DFT results

Task: estimate the N12 result for YPo [P6_3/mmc] (remark: doubtful).
Answer: average vF 3.933 10⁵ m/s

Q: What does HSE06 give for GeSi9C2 [P3m1] (remark: doubtful: it includes the strain energy of another functional's geometry)?
A: The heat of formation is 0.6 eV per atom.

Q: What does r2SCAN give for SnPb2O4 [Pmc2_1]?
A: The theoretical density is 7.736 g/cm^3, the mean NN distance is 2.158 Å, the lattice parameter a is 6.588 Å, the lattice constant b is 8.827 Å, the c lattice constant is 8.815 Å and the Sn-site bond length averaged over the 3 nearest neighbours is 2.124 Å.

Q: What does rVV10 give for ordered Hf0.5Ti0.5Te2 [P2/m]?
A: The mean atomic volume is 30 Å³ per atom.

Q: What does r2SCAN give for MgCd4Zn3S8 [P3m1] (uniaxial strain ε = +1.6% along [0001])?
A: The mean atomic volume is 23 Å³ per atom.

Q: What does GLLB-SC give for WOBr4 [I4] (-2.25% biaxial strain parallel to (001), zero out-of-plane strain)?
A: The direction-averaged hole mass mh (harmonic mean) is 0.752 m_0.

Q: What does r2SCAN give for Ni3Si [Fm-3m] (cell parameters taken from Fe3Si)?
A: The near-Fermi-level density of states (DOS, window half-width ≈ 0.2 eV) is 0.692 states/eV per atom, the average vF is 4.462 10⁵ m/s, the C11 is 160.8 GPa, the C12 is 181.3 GPa, the C44 is 94.72 GPa and the largest local spin magnetic moment μ_spin is 0.000 μ_B.

Q: What does r2SCAN give for MgHfTiO5 [Cmc21] (+1.6% biaxial strain in the (001) plane)?
A: The computed bandgap energy is 3.6 eV.

Q: What does MACE-MPA-0 (machine-learned potential) give for Nb2Ni7 [C2/m]?
A: The lowest zone-center optical phonon frequency (negative if imaginary) is -40.95 cm⁻¹.

Q: What does HSE06+BSE give for KBe2F5 [C2]?
A: The binding energy of the first direct exciton is 2.093 eV, the energy of the first bright exciton is 7.395 eV and the n at 589 nm including e–h interaction is 1.378.

Q: What does r2SCAN+D3(BJ) give for BiSeI [P2_1/m] (-0.5% isotropic strain within the (100) plane)?
A: The maximum first-shell bond length around iodine is 3.306 Å and the relative change in the (100) interplanar spacing is 0.700 %.

Task: estimate the r2SCAN result for CaSc2O4 [Pnma] (+4.5% uniaxial strain along [010], other dimensions held).
Answer: direction-averaged hole mass mh (harmonic mean) 1.701 m_0 and axial stress under uniaxial loading (tensile positive) 13.81 GPa

Task: estimate the LDA result for Hf3Zr3GeSi2 [P-62m].
Answer: computed bandgap energy 0.0 eV

Q: What does HSE06 give for Pb3Mg2Se5 [R-3m] (-1% isotropic strain within the (11-20) plane)?
A: The computed bandgap energy is 0.7 eV.

Task: estimate the HSE06 result for Ni8AuCuSn2 [P3m1].
Answer: near-Fermi-level density of states (DOS, window half-width ≈ 0.4 eV) 0.493 states/eV per atom

Q: What does SCAN give for Pt2Au3 [R-3m] (at 4 GPa)?
A: The near-Fermi-level density of states (DOS, window half-width ≈ 0.2 eV) is 0.434 states/eV per atom.

Task: estimate the r2SCAN result for TaV7 [I4/mmm] (under +4.5% shear between [001] and [100]) (remark: doubtful).
Answer: strain energy Es 0.961 meV atom⁻¹

Task: estimate the PBEsol result for Sn3Pb4SeTe6 [C2/m].
Answer: mean atomic volume 32 Å³ per atom

Task: estimate the revTPSS result for Y6ScInN8 [P2/m].
Answer: photon energy at which the absorption coefficient reaches 10 μm⁻¹ 1.403 eV, reflectivity at 589 nm 28.98 %, refractive index at 589 nm 3.058, absorption index k at 589 nm 0.870, refractive index at 193 nm 2.392 and absorption index k at 193 nm 1.501

Q: What does LDA give for CaC2 [P-1]?
A: The mean atomic volume is 15 Å³ per atom.
In experiments on CaC2 (P-1), the volume is 16.32 Å³/atom (diffraction).

Task: estimate the HSE06 result for titanite-type CaGe2O5 [C2/c] (at 12 GPa).
Answer: computed direct band gap 5.348 eV and median energy of optical transitions 12.74 eV

Task: estimate the HSE06+D3 result for SbSe2 [C2/m] (+1% isotropic strain within the (001) plane).
Answer: computed bandgap energy 1.3 eV

Task: estimate the PBEsol result for CoCu3Ti3Al [C222].
Answer: computed bandgap energy 0.0 eV

Task: estimate the MACE-MPA-0 (machine-learned potential) result for KSmS2 [R-3m].
Answer: mean atomic volume 28 Å³ per atom
In the lab, it shows a volume of 26.78 Å³/atom (293 K, diffraction).

Q: What does LDA give for InPbTe2 [P4/mmm]?
A: The near-Fermi-level density of states (DOS, window half-width ≈ 0.2 eV) is 0.428 states/eV per atom.

Q: What does GW (G₀W₀@r2SCAN) give for Cs2InBiI6 [Fm-3m] (+3% biaxial strain in the (111) plane)?
A: The computed bandgap energy is 1.4 eV.

Q: What does HSE06 give for In3Al2B3P8 [P222] (+2% isotropic strain within the (010) plane)?
A: The computed bandgap energy is 1.3 eV.

Q: What does LDA give for CsIBr6 [C2/m] (remark: doubtful)?
A: The direction-averaged hole mass mh (harmonic mean) is 0.668 m_0.

Q: What does rVV10 give for C12H10Cl2CdN2O4 [P-1]?
A: The heat of formation is -0.5 eV per atom.

Task: estimate the HSE06 result for SrPtCu4 [P-6m2] (remark: doubtful: it includes the strain energy of another functional's geometry).
Answer: heat of formation -0.3 eV per atom

Task: estimate the TM result for Al2Ti2O7 [C2/c] (at 12 GPa).
Answer: mean atomic volume 10 Å³ per atom

Task: estimate the r2SCAN result for AgPbSeBr [P4/nmm] (remark: doubtful: it includes the strain energy of another functional's geometry).
Answer: heat of formation -0.2 eV per atom